Simulation summary

Sn3Ge2SiN8 (space group Pm, no. 6), +1% biaxial strain in the (001) plane; r²SCAN; longest N bond length in the first coordination shell 2.098 Å; ε_zz (z normal to the (001) plane) -0.978 %
Cs2SnI6 (space group Fm-3m); PBE+D3(BJ); mean atomic volume 43.7 Å3/atom; vs expt.: volume 43.67 Å³/atom (293 K, diffraction)
GeTiO4 (space group P-421m, no. 113), on the lattice of GeSiO4; GGA-PBEsol (remark: without LO-TO splitting); maximum zone-center phonon frequency (no LO-TO splitting) 977 cm^-1
ZrTiSi2 (space group P21/m, no. 11), -0.8% biaxial strain in the (001) plane; vdW-DF-C09; calculated energy band gap 0.00 eV
trigonal selenium (space group P3221, no. 154), +0.5% biaxial strain in the (0001) plane; vdW-DF-cx; mean atomic volume 25.5 Å3/atom; vs expt.: unstrained Se (P3121): volume 27.26 Å³/atom (diffraction)
Na2V2O3S3 (space group R3m, no. 160); GGA-PBEsol (remark: doubtful); near-Fermi-level density of states (DOS, window half-width ≈ 0.2 eV) 0.302 states/eV per atom
CSi3 (space group R3m, no. 160); GGA-PBE (remark: without LO-TO splitting); maximum zone-center phonon frequency (no LO-TO splitting) 704 cm^-1
hexagonal Ni2In; revPBE (remark: doubtful); near-Fermi-level density of states (DOS, window half-width ≈ 0.2 eV) 0.713 states/eV per atom
HfZrTi2O8 (space group Pm, no. 6), +3% uniaxial strain along [010]; GGA-PBEsol; elastic strain energy 4.707 meV/atom; longitudinal stress in uniaxial tension (+) or compression (−) 4.951 GPa
CdZn3SSe3 (space group R3m, no. 160); GGA-PBEsol; stiffness matrix element C13 42.10 GPa; stiffness matrix element C33 110.5 GPa; stiffness matrix element C44 21.66 GPa; ν_H 0.328; speed of sound (longitudinal, polycrystalline) 4.318 km/s; aggregate shear-wave velocity V_S 2.183 km/s
Mn2PCl (space group Cm, no. 8), +2.4% biaxial strain in the (001) plane; HSE; calculated energy band gap 0.00 eV
AlBNAs (space group Cm, no. 8); r2SCAN+rVV10; near-Fermi-level density of states (DOS, window half-width ≈ 0.2 eV) 0.120 states/eV per atom